DFT results

| Compound | Space group | observed | Theory | Remark | Result |
|---|---|---|---|---|---|
| monoclinic Ba3SrAg4Te6 | Cm | - | PET-OMAD-S (machine-learned potential) | - | G_Hill 17.24 GPa; Young's modulus E in the Hill approximation 44.70 GPa; Poisson's ratio (Hill) 0.296; longitudinal wave speed c_L in a polycrystal 3.050 km s⁻¹; aggregate shear-wave velocity V_S 1.641 km s⁻¹; elastic Debye temperature θ_D 172.8 K |
| tetragonal K2NaVO8 | I-42m | - | MACE-MPA-0 (machine-learned potential) | doubtful: it relaxed to a cell whose proportions differ from the given one's by over 8% | G_Hill 8.85 GPa; Young's modulus E in the Hill approximation 24.61 GPa; elastic constant C11 82.60 GPa; elastic constant C12 25.08 GPa; elastic constant C13 30.43 GPa; elastic constant C33 34.34 GPa |
| K3Na3O2S | Cm | - | PBEsol | - | G_Hill 10.11 GPa; Young's modulus E in the Hill approximation 26.15 GPa; highest Gamma-point phonon wavenumber of the calculated cell 353.9 cm⁻¹; excess enthalpy over a mechanical mixture of P-31m K6O2S and P-31m Na6O2S -6.465 meV atom⁻¹; Poisson's ratio (Hill) 0.294; longitudinal wave speed c_L in a polycrystal 4.245 km s⁻¹ |
| tetragonal K2Mg2PAs | P4mm | - | PET-OMAD-S (machine-learned potential) | - | G_Hill 19.45 GPa; Young's modulus E in the Hill approximation 47.55 GPa; elastic constant C11 67.80 GPa; elastic constant C12 8.53 GPa; elastic constant C13 16.23 GPa; elastic constant C33 42.51 GPa |
| trigonal MgCd5Se2Te4 | P3m1 | - | PET-OMat-S (machine-learned potential) | - | G_Hill 13.27 GPa; Young's modulus E in the Hill approximation 35.54 GPa; elastic constant C11 55.36 GPa; elastic constant C12 29.87 GPa; elastic constant C13 24.83 GPa; elastic constant C33 62.61 GPa |
| triclinic Cu2Pb3GeAs6 | P1 | - | MACE-MPA-0 (machine-learned potential) | - | G_Hill 12.90 GPa; Young's modulus E in the Hill approximation 35.61 GPa; highest Gamma-point phonon wavenumber of the calculated cell 230.5 cm⁻¹; excess enthalpy over a mechanical mixture of Cc CuGe2As3 and Cc CuPb2As3 9.565 meV atom⁻¹; Poisson's ratio (Hill) 0.380; longitudinal wave speed c_L in a polycrystal 3.185 km s⁻¹ |
| tetragonal NiRhSi4 | P4/mmm | - | r2SCAN | - | G_Hill 54.55 GPa; Young's modulus E in the Hill approximation 148.0 GPa; highest Gamma-point phonon wavenumber of the calculated cell 432.3 cm⁻¹; excess enthalpy over a mechanical mixture of Fm-3m NiSi2 and Fm-3m RhSi2 -29.15 meV atom⁻¹; Poisson's ratio (Hill) 0.357; longitudinal wave speed c_L in a polycrystal 6.707 km s⁻¹ |
| ZrCoNiSi2 | I-4m2 | - | PET-OMat-S (machine-learned potential) | - | G_Hill 79.23 GPa; Young's modulus E in the Hill approximation 205.2 GPa; elastic constant C11 244.7 GPa; elastic constant C12 105.9 GPa; elastic constant C13 137.4 GPa; elastic constant C33 258.3 GPa |
| rhombohedral MgGa2Se4 | R-3m | - | rev-vdW-DF2 | - | G_Hill 18.39 GPa; Young's modulus E in the Hill approximation 46.64 GPa; elastic constant C11 81.77 GPa; elastic constant C12 33.61 GPa; elastic constant C13 12.48 GPa |
| triclinic In4SiGe3O14 | P1 | - | MACE-MPA-0+D3(BJ) (machine-learned potential) | - | G_Hill 49.87 GPa; Young's modulus E in the Hill approximation 131.4 GPa; highest Gamma-point phonon wavenumber of the calculated cell 1040 cm⁻¹; Poisson's ratio (Hill) 0.317; longitudinal wave speed c_L in a polycrystal 5.844 km s⁻¹; aggregate shear-wave velocity V_S 3.023 km s⁻¹ |
| cubic BaCa3Pd | Pm-3m | - | PBEsol | - | G_Hill 12.03 GPa; Young's modulus E in the Hill approximation 31.08 GPa; elastic constant C11 46.67 GPa; elastic constant C12 14.08 GPa; elastic constant C44 9.80 GPa; ħω_p (directional average) 2.764 eV |
| MgAg2GeO4 | I-4 | - | PET-MAD-S 1.6 (machine-learned potential) | doubtful: the cell is unstable against strain in DFT | G_Hill 15.18 GPa; Young's modulus E in the Hill approximation 43.37 GPa; elastic constant C11 126.1 GPa; elastic constant C12 101.6 GPa; elastic constant C13 87.80 GPa; elastic constant C33 108.9 GPa |
| PbTe | P63/mmc | PbTe (Fm-3m): shear modulus = 23.1 GPa, Young's modulus = 58 GPa | PBEsol | - | G_Hill 20.62 GPa; Young's modulus E in the Hill approximation 53.32 GPa; elastic constant C11 55.04 GPa; elastic constant C12 30.26 GPa; elastic constant C13 36.80 GPa; elastic constant C33 76.66 GPa |
| orthorhombic Mg6ZnO7 | Immm | - | PET-OMAD-S (machine-learned potential) | - | G_Hill 117.4 GPa; Young's modulus E in the Hill approximation 286.1 GPa; Poisson's ratio (Hill) 0.219; longitudinal wave speed c_L in a polycrystal 8.956 km s⁻¹; aggregate shear-wave velocity V_S 5.373 km s⁻¹; elastic Debye temperature θ_D 837.6 K |
| hexagonal Cr5Ta | P6/mmm | - | PET-OMat-S (machine-learned potential) | - | G_Hill 54.35 GPa; Young's modulus E in the Hill approximation 150.4 GPa; Poisson's ratio (Hill) 0.384; longitudinal wave speed c_L in a polycrystal 5.603 km s⁻¹; aggregate shear-wave velocity V_S 2.435 km s⁻¹; elastic Debye temperature θ_D 345.5 K |
| Mg3CuZn2 | P4/mmm | - | PET-MAD-S 1.6 (machine-learned potential) | doubtful: it relaxed to a cell whose proportions differ from the given one's by over 8% | G_Hill 31.77 GPa; Young's modulus E in the Hill approximation 81.33 GPa; elastic constant C11 77.21 GPa; elastic constant C12 54.90 GPa; elastic constant C13 53.76 GPa; elastic constant C33 75.74 GPa |
| tetragonal Mg2Ti3Ag | P4/mmm | - | PET-OMat-S (machine-learned potential) | doubtful: the cell is unstable against strain in DFT | G_Hill 25.05 GPa; Young's modulus E in the Hill approximation 67.79 GPa; elastic constant C11 80.72 GPa; elastic constant C12 76.54 GPa; elastic constant C13 71.32 GPa; elastic constant C33 92.20 GPa |
| tetragonal LaCoNiP2 | I-4m2 | - | PET-OMat-S (machine-learned potential) | - | G_Hill 41.53 GPa; Young's modulus E in the Hill approximation 110.6 GPa; elastic constant C11 210.5 GPa; elastic constant C12 58.31 GPa; elastic constant C13 90.85 GPa; elastic constant C33 113.3 GPa |
| SrLa2ZrO6 | R-3 | - | SevenNet-l3i5 (machine-learned potential) | - | G_Hill 49.22 GPa; Young's modulus E in the Hill approximation 125.2 GPa; elastic constant C11 188.1 GPa; elastic constant C12 83.97 GPa; elastic constant C13 40.60 GPa; elastic constant C33 139.4 GPa |
| monoclinic Bi3SbSe2Te4 | Pm | - | rVV10 | - | G_Hill 19.48 GPa; Young's modulus E in the Hill approximation 49.10 GPa; highest Gamma-point phonon wavenumber of the calculated cell 151.3 cm⁻¹; excess enthalpy over a mechanical mixture of R-3m Sb2SeTe2 and R-3m Bi2SeTe2 1.104 meV atom⁻¹; Poisson's ratio (Hill) 0.260 |
| hexagonal IrRu3 | P63/mmc | - | PET-OMAD-S (machine-learned potential) | - | G_Hill 196.2 GPa; Young's modulus E in the Hill approximation 493.1 GPa; elastic constant C11 613.6 GPa; elastic constant C12 181.8 GPa; elastic constant C13 197.8 GPa; elastic constant C33 656.5 GPa |
| TlInH2S2 | P-1 | - | MACE-MPA-0+D3(BJ) (machine-learned potential) | doubtful: it relaxed to a cell whose proportions differ from the given one's by over 8% | G_Hill 5.88 GPa; Young's modulus E in the Hill approximation 15.55 GPa; highest Gamma-point phonon wavenumber of the calculated cell 4162 cm⁻¹; Poisson's ratio (Hill) 0.323 |
| orthorhombic Hg3CdSe2Te2 | Pmm2 | - | PET-OMat-S (machine-learned potential) | - | G_Hill 13.73 GPa; Young's modulus E in the Hill approximation 36.62 GPa; Poisson's ratio (Hill) 0.333; longitudinal wave speed c_L in a polycrystal 2.810 km s⁻¹; aggregate shear-wave velocity V_S 1.405 km s⁻¹; elastic Debye temperature θ_D 145.4 K |
| ZnCd3SSe2Te | P1 | - | PET-OMat-S (machine-learned potential) | - | G_Hill 17.58 GPa; Young's modulus E in the Hill approximation 46.76 GPa; highest Gamma-point phonon wavenumber of the calculated cell 258.1 cm⁻¹; excess enthalpy over a mechanical mixture of I-4 Zn4SSe2Te and I-4 Cd4SSe2Te 4.332 meV atom⁻¹; Poisson's ratio (Hill) 0.330; longitudinal wave speed c_L in a polycrystal 3.647 km s⁻¹ |